DFT results

formula & space group & case & functional & remark & result & experimental value \\
\hline
ScNb2Ru3 & P4/mmm & on the lattice of YNb2Ru3 & GGA-PBEsol & - & avg. NN distance r$_{NN}$ 2.750 Å; average distance from the Sc site to its 14 nearest neighbors 3.035 Å & - \\
ZnMg$_2$S$_3$ & P6$_3$/mcm & - & r²SCAN & - & theoretical direct band gap 2.726 eV & - \\
In2Ga4N3Sb3 & P3m1 & - & GGA-PBEsol & - & frequency of the lowest Γ-point optical mode (negative values denote imaginary frequencies) 24.22 cm⁻¹ & - \\
CuSrO$_6$I & P312 & under uniaxial strain of -0.75% in the [1$\bar{1}$00] direction & GGA-PBEsol & - & cell volume per atom 13.6 Å^3/atom & - \\
TlOsOCl$_4$ & C2/m & ε$_{biax}$ = +3% in the (100) plane, all other strains zero & r2SCAN+rVV10 & - & avg. NN distance r$_{NN}$ 2.337 Å; smallest first-neighbour distance of osmium 1.896 Å; longest Os–neighbour distance in the first coordination sphere 1.896 Å & - \\
SrIn$_2$F$_4$ & I4/mmm & - & r2SCAN+rVV10 & - & VRH shear modulus G 21.63 GPa; Hill Young's modulus E$_H$ 53.88 GPa; C$_{11}$ 66.97 GPa; C$_{12}$ 36.09 GPa; C$_{13}$ 19.87 GPa & - \\
Ag$_3$CuSr$_2$Te$_4$ & C222 & - & optPBE-vdW & - & cell volume per atom 27.7 Å^3/atom & - \\
PbHf$_4$SiAs$_6$ & I$\bar{4}$2m & - & r²SCAN & - & D(E) averaged from about 0.4 eV below to about 0.4 eV above E$_F$ 0.377 states/eV per atom; VRH shear modulus G 42.99 GPa; Hill Young's modulus E$_H$ 114.5 GPa; C$_{11}$ 243.6 GPa; C$_{12}$ 32.07 GPa; C$_{13}$ 63.70 GPa & - \\
potassium metatantalate & Pm$\bar{3}$m & under uniaxial strain of +2.4% in the [001] direction & GGA-PBEsol & - & cell volume per atom 12.9 Å^3/atom & unstrained KTaO3 (Pm-3m): volume = 12.69 Å³/atom (298 K, diffraction) \\
ruthenia & Pa$\bar{3}$ & - & rev-vdW-DF2 & - & cell volume per atom 9.5 Å^3/atom & RuO2 (P42/mnm): volume = 10.45 Å³/atom (diffraction) \\
Ga$_3$PtSr & I4mm & - & AM05 & - & theoretical band gap E$_g$ 0.00 eV & - \\
W$_3$Ti$_2$Ta & P4/mmm & - & GGA-PBEsol & - & frequency of the lowest Γ-point optical mode (negative values denote imaginary frequencies) 61.12 cm⁻¹ & - \\
Nb$_5$TiC$_3$ & R3 & - & r2SCAN+SOC & - & ΔH$_f$ -0.65 eV/atom & - \\
Na$_2$SbInTe$_4$ & P2/m & - & MVS & - & theoretical direct band gap 1.324 eV & - \\
PdPtLa$_2$P$_2$ & P$\bar{6}$m2 & - & GGA-PBEsol & - & C$_{33}$ 145.0 GPa; C$_{44}$ 45.09 GPa; free-carrier plasma energy averaged over all directions 2.345 eV; bare in-plane plasma frequency ω$_p$,ab 2.709 eV; unscreened plasma frequency along c 1.346 eV; direction-averaged resistivity scaling figure of merit (ρ$_{0λ}$) 38.22 10⁻¹⁶ Ω m² & - \\
gamma-indium(II) selenide & - & ε$_{biax}$ = -3% in the (0001) plane, all other strains zero & HSEsol & - & theoretical direct band gap 1.515 eV & unstrained InSe (rhombohedral, R3m): smallest direct gap = 1.35 eV \\
Na$_2$RbF$_3$ & Immm & - & LDA & - & ΔH$_f$ -2.99 eV/atom & - \\
Sn$_2$Li$_2$AgCsS$_4$ & Cm & - & HSE & - & theoretical direct band gap 2.598 eV & - \\
cassiterite (tin(IV) oxide) & - & biaxially strained by +3.6% in the (110) plane & PET-OMat-S (machine-learned potential) & - & energy difference ΔE with respect to the unstrained lattice 42.03 meV atom⁻¹; average in-plane stress (tensile positive) 13.68 GPa & - \\
Hf$_3$Sr$_2$S$_8$ & C2/m & at 6 gigapascals & GGA-PBEsol & - & cell volume per atom 22.6 Å^3/atom & - \\
HgZnSSe & Cc & - & LDA & - & directionally averaged hole effective mass (harmonic mean) 0.096 m₀; highest Γ-point phonon frequency of the simulation cell 332.6 cm⁻¹; ΔE$_{mix}$ vs. I$\bar{4}$2d Hg$_2$SSe and I$\bar{4}$2d Zn$_2$SSe 5.156 meV atom⁻¹ & - \\
Ba$_4$Te$_3$O & Pm$\bar{3}$m & - & r²SCAN & - & ΔH$_f$ -1.94 eV/atom & - \\
HgZnCdSe3 & Cc & -2% uniaxial strain along [010] & PET-OMat-S (machine-learned potential) & - & cell volume per atom 27.7 Å^3/atom & - \\
caesium hexabromoniobate(V) & R$\bar{3}$m & - & GGA-PBEsol & doubtful & directionally averaged hole effective mass (harmonic mean) 2.241 m₀ & - \\
ordered GaP$_{0.5}$Sb$_{0.5}$ & Pmc2$_1$ & - & HSE & - & theoretical band gap E$_g$ 0.85 eV & - \\
CuAg$_2$ & P4/mmm & - & GGA-PBEsol & - & ΔH$_f$ 0.07 eV/atom & - \\
RuWN & Imma & - & HSE & - & cell volume per atom 11.5 Å^3/atom & - \\
ordered Ba$_{0.25}$Sr$_{0.75}$Al$_2$ & P3m1 & same cell size and shape as BaCa$_3$Al$_8$ & HSE & - & D(E) averaged from about 0.4 eV below to about 0.4 eV above E$_F$ 0.395 states/eV per atom & - \\
Sn2SiGeO8 & I-4m2 & - & rVV10 & - & ΔH$_f$ -1.91 eV/atom & - \\
RuOsSrO$_6$ & P312 & - & LDA & - & VRH shear modulus G 39.25 GPa; Hill Young's modulus E$_H$ 105.1 GPa; highest Γ-point phonon frequency of the simulation cell 694.4 cm⁻¹; ΔE$_{mix}$ vs. P$\bar{3}$1m SrRu$_2$O$_6$ and P$\bar{3}$1m SrOs$_2$O$_6$ -27.73 meV atom⁻¹; Hill-averaged Poisson ratio 0.339; speed of sound (longitudinal, polycrystalline) 4.910 km/s & - \\
CaNaAsO$_4$ & I$\bar{4}$ & - & r²SCAN & - & mass density 2.743 g/cm3; avg. NN distance r$_{NN}$ 1.868 Å; cell length a 5.562 Å; lattice constant c 7.907 Å; average distance from the Ca site to its 4 nearest neighbors 2.262 Å & - \\
InAuNi$_2$ & P4/mmm & - & r²SCAN & - & ΔH$_f$ -0.09 eV/atom & - \\